{"formula": "Pb5Se4Te", "sg": "R-3m", "case": "(11-20) surface, 8.7 Å film", "xc": "r2SCAN", "remark": "doubtful: it includes the strain energy of another functional's geometry", "E_surf [J m-2]": 0.32}
{"formula": "Bi₃SbSe₂Te₄", "sg": "Cm, #8", "case": "2D form, 2-layer-thick film", "xc": "HSEsol", "computed lowest direct band-gap energy E_dir [eV]": 0.773}
{"formula": "MoO₂", "case": "film, in (100) orientation,, ≈9 Å thick, O → Se substitution at the outermost O sites", "xc": "PBEsol", "⟨dNN⟩ [angstrom]": 2.020, "vertical height h between the lowest and highest atoms [angstrom]": 10.30, "distance from a substituent to the closest unsubstituted atom of the slab [angstrom]": 2.434}
{"formula": "Nb₂CrCN₂", "sg": "Immm, #71", "xc": "PBEsol", "length of lattice vector a [angstrom]": 3.064, "cell length b [angstrom]": 4.282, "lattice parameter c [angstrom]": 9.195, "crystallographic density Dx [g/cm³]": 7.649, "⟨dNN⟩ [angstrom]": 2.115, "minimum interatomic distance [angstrom]": 2.101}
{"formula": "InGa3As4", "sg": "P-4m2", "xc": "PET-MAD-S 1.6 (machine-learned potential)", "cell volume per atom [Å3/atom]": 24.2}
{"formula": "AlGa₂AsSb₂(010) surface", "sg": "Imm2, #44", "case": "8.5 Å thick", "xc": "WC", "remark": "doubtful: it includes the strain energy of another functional's geometry", "E_surf [J m-2]": 0.61}
{"formula": "YRbF₄", "sg": "R3̄m, #166", "case": "Zr_Y, substituted fraction x = 1/4", "xc": "PBEsol", "remark": "doubtful", "largest atomic spin magnetic moment [Bohr magnetons]": 0.752}
{"formula": "PbTiK₈O₈", "sg": "P1, #1", "xc": "MACE-MPA-0 (machine-learned potential)", "compression modulus [GPa]": 34}
{"formula": "NaKTe(001) surface", "sg": "Pnma, #62", "case": "9.4 Å thick", "xc": "BLYP", "E_surf [J m-2]": 0.25}
{"formula": "marcasite FeTe2", "sg": "Pnnm", "case": "(001) surface, 5.8 Å film", "xc": "SevenNet-0 (machine-learned potential)", "E_surf [J m-2]": 0.79}
{"formula": "Ta₂O₅(010) surface", "sg": "Pmmn, #59", "case": "6.6 Å thick", "xc": "r2SCAN", "E_surf [J m-2]": 0.85}
{"formula": "orthorhombic HfSrO₃", "sg": "Pnma, #62", "experiment": "HfSrO3 (Pnma): band gap 6.1 eV (film, spectroscopic ellipsometry)", "xc": "r2SCAN", "computed largest energy gap near the Fermi level [eV]": 4.783, "computed electronic gap between occupied and empty levels [eV]": 4.783}
{"formula": "V₃Si₄As₂(001) surface", "sg": "C222, #21", "case": "19.3 Å thick", "xc": "LDA", "WF [eV]": 4.69}
{"formula": "Ti₂CN", "sg": "R3̄m, #166", "case": "neutral V_C, 28-atom cell, chemical potentials of the pure elements", "xc": "LDA", "remark": "doubtful: it includes the strain energy of another functional's geometry", "formation energy E_f [eV]": 0.79}
{"formula": "Nb₃Hf₂", "sg": "Fmmm, #69", "xc": "PBE", "length of lattice vector a [angstrom]": 3.384, "cell length b [angstrom]": 4.932, "lattice parameter c [angstrom]": 23.58, "crystallographic density Dx [g/cm³]": 10.73, "⟨dNN⟩ [angstrom]": 2.835, "minimum interatomic distance [angstrom]": 2.706}
{"formula": "HfNi2Si2", "sg": "I4/mmm", "case": "Sc substituting for Hf, 1 in 5", "xc": "PBE", "length of lattice vector a [angstrom]": 3.766, "lattice parameter c [angstrom]": 9.664, "average distance from the impurity site to the 16 nearest atoms [angstrom]": 2.986, "relative change in volume per atom [%]": 0.448}